First-principles data

At the r2SCAN+U level, the rhombohedral PbBiFeHfO6 (01-12) surface in R3 shows a surface energy of 0.86 J/m2.

According to r²SCAN, CsPd2P2 in I4/mmm has a root-mean-square Fermi velocity of 7.06 10⁵ m/s, a plasma frequency along a of 5.78 eV, a plasma frequency along b of 5.78 eV, a plasma frequency along c of 1.00 eV and a ratio of the middle to the lowest plasma frequency of 5.8.

According to r²SCAN, the (101) surface of Ca2OBr2 in Pnma has a surface energy of 0.22 J/m2.

According to r²SCAN, tetragonal ordered AuIn0.5Ga1.5 in P-4m2 has a net moment of 0.00 μB/atom.

According to r²SCAN, tetragonal AlSi2 in I4_1/amd has a volume of 21.9 Å³/atom.

At the r²SCAN level, trigonal Ni2GaAl2 in P3m1 shows a shear modulus of 93 GPa and a Young's modulus of 230 GPa.

According to Boltzmann equation in PET-MAD, on a structure that the potential relaxed and DFT didn't, monoclinic MgHBr in C2/m (temperature: 300) has a mean lattice thermal conductivity at 300 K by the Boltzmann equation in a learned potential of 4.09 W/(m K), a lattice thermal conductivity in its best direction at 300 K by the Boltzmann equation in a learned potential of 6.44 W/(m K), a lattice thermal conductivity in its worst direction at 300 K by the Boltzmann equation in a learned potential of 0.80 W/(m K), a ratio of the best direction's lattice thermal conductivity to the worst's at 300 K by the Boltzmann equation in a learned potential of 8.04, a mean lattice thermal conductivity with one isotope of each element at 300 K by the Boltzmann equation in a learned potential of 4.12 W/(m K) and a mean width of the phonons, as a share of their frequency, at 300 K by the Boltzmann equation in a learned potential of 3.90 %.

According to r²SCAN, hexagonal Au2GaSb in P-6m2 has a volume of 21.4 Å³/atom.

At the r²SCAN level, InAlOCl in Pmmn shows a density of 3.82 g/cm³, an energy above competing phases of 82 meV/atom, a cohesive energy of 4.42 eV/atom and a states at Fermi level of 0.20 per eV per atom.

At the r²SCAN level, tetragonal La2SnTe in P4/mmm shows an energy of formation of -1.43 eV/atom.

At the Boltzmann equation in the hybrid HSE06 level, θ-aluminium oxide (temperature: 300, grain: 20) shows a mean lattice thermal conductivity at 300 K by the Boltzmann equation in HSE06 of 36.63 W/(m K), a lattice thermal conductivity in its worst direction at 300 K by the Boltzmann equation in HSE06 of 27.32 W/(m K), a ratio of the best direction's lattice thermal conductivity to the worst's at 300 K by the Boltzmann equation in HSE06 of 1.75, a mean width of the phonons, as a share of their frequency, at 300 K by the Boltzmann equation in HSE06 of 0.74 %, a share of the lattice thermal conductivity that is tunnelling between modes at 300 K by the Boltzmann equation in HSE06 of 1.22 % and a mean lattice thermal conductivity in HSE06 at 300 K in grains of 20 nm of 12.7 W/(m K). Experiment gives Al2O3 (α, R-3c) a thermal conductivity of 30 W/(m K) (298 K).

At the r²SCAN level, monoclinic TlTaO3 in C2/m shows a net moment of 0.00 μB/atom.

At the HSE level, monoclinic Li6C3Br2 in P2_1/c shows a calculated least direct gap of 3.19 eV, a density of 2.55 g/cm³ and an energy above competing phases of 81 meV/atom.

At the HSE level, orthorhombic PbSn2O6 in Pbcn shows a drain-induced barrier lowering of the n-type transistor of 27 mV/V, a mobility of electrons along the channel of 366 cm²/(V s), a rate at which polar phonons scatter the channel's electrons of 25.9 per ps and a subthreshold swing of the n-type transistor of 65 mV per decade.

At the isotropic Eliashberg theory in r2SCAN level, rhombohedral Mg3B4O in R-3m (spin-orbit: if heavy) shows a superconducting temperature by isotropic Eliashberg theory of 14.8 K.

According to r2SCAN+rVV10, orthorhombic KNaTeS2 in Cmc2_1 has a volume of 26.4 Å³/atom.

According to r2SCAN+rVV10, monoclinic zirconium tritelluride in P2_1/m has a plasma frequency along a of 5.23 eV, a plasma frequency along b of 2.31 eV, a plasma frequency along c of 1.03 eV and a highest plasma frequency of any direction of 5.23 eV.

According to HSE, cubic Zn4B6O13 in I-43m has a calculated band gap of 5.46 eV. When it is measured, the band gap is 5.71 eV (UV cutoff edge in transmission).

According to r²SCAN, Be3SiO5 in P-1 has an energy of formation of -2.96 eV/atom.

According to evGW0, tetragonal Mg2BeN2 in I4/mmm has a calculated band gap of 3.69 eV.

At the r2SCAN, for the best-conducting or the mean polarisation level, hexagonal TaCrGe in P-62m (remark: above a zero of ε1 at 0.44 eV that is too damped to count) shows an energy of the lowest plasmon for the best-conducting or the mean polarisation of 20.67 eV.

At the HSE level, tetragonal Tl4OsO5 in I4 shows a calculated least direct gap of 1.36 eV.

At the r²SCAN level, tetragonal AlC2P in I-42d (temperature: 300, grain: 20) shows a lattice thermal conductivity in its best direction at 300 K by the Boltzmann equation in r2SCAN of 240.77 W/(m K), a mean lattice thermal conductivity with one isotope of each element at 300 K by the Boltzmann equation in r2SCAN of 236.29 W/(m K), a share of the heat-carrying phonons' scattering that is by four-phonon collisions at 300 K by the Boltzmann equation in r2SCAN of 1.4 %, a free path beyond which half of the heat is carried at 300 K by the Boltzmann equation in r2SCAN of 352.5 nm, a lattice thermal conductivity along a at 300 K by the Boltzmann equation in r2SCAN of 240.77 W/(m K) and a lattice thermal conductivity along b at 300 K by the Boltzmann equation in r2SCAN of 240.77 W/(m K).

According to r²SCAN, rhombohedral Y2Th2N3 in R-3m has a shear modulus of 54 GPa and a Young's modulus of 141 GPa.